Simulation summary

compound & symmetry & case & theory & computed band gap E$_g$ [eV] & observed \\
\hline
Tm$_2$Au$_2$In & P4/mbm & - & DFT-HSE06 & 0.00 & - \\
Ga3AlPAs3 & P3m1 & - & DFT-HSE06 & 1.63 & - \\
Mg$_3$Y$_2$(110) & P4/mmm & 10.5 Å slab & DFT-HSE06 & 0.00 & - \\
stishovite (SiO$_2$) & - & - & DFT (LDA) & 5.38 & optical gap 8.75 eV (single crystal, 290 K, optical absorption threshold) \\
WAgCu(110) & I4mm & 13.5 Å slab & HSE12 & 0.00 & - \\
RuWO$_5$(110) & Pmma & 6.7 Å slab & r2SCAN+rVV10 & 0.00 & - \\
V8Cr & I4/mmm & (101) surface, 8.4 Å film & DFT-r2SCAN & 0.00 & - \\
LaSc$_5$Zn$_4$ & - & slab cut parallel to the (101) plane, ≈10-Å-thick layer with the outermost Sc substituted by Zr, indices in the ordered crystal's lattice basis & DFT-r2SCAN & 0.00 & - \\
Sr4PdAu7Sn2Ge6 & I-42m & - & DFT-HSE06 & 0.00 & - \\
YPt2Sn & P63/mmc & (10-10) surface, 3.9 Å film & HISS & 0.00 & - \\
W$_3$Cr$_2$ & P4/mmm & - & DFT-HSE06 & 0.00 & - \\
V$_3$Ga$_2$ & P4/mbm & - & DFT-HSE06 & 0.00 & - \\
Mg$_2$PbF$_6$ & P-31m & - & MS1 & 5.65 & - \\
RuCoNi & I4mm & (110) surface, 10.8 Å film & DFT-HSE06 & 0.00 & - \\
RbAgO$_2$(100) & C2/c & 13.1 Å slab & DFT-HSE06 & 2.40 & - \\
Mg6CuZn & I4/mmm & - & DFT-HSE06 & 0.00 & - \\